PET-OMat-S (machine-learned potential) gives Ir5CrTi6 (#65) a mean atomic volume of 15 Å³ per atom.

In experiments on MgGeO3 (C2/c), the volume is 10.88 Å³/atom (293 K, diffraction). MACE-MPA-0+D3(BJ) (machine-learned potential) gives MgGeO3 (#11) a mean atomic volume of 12 Å³ per atom.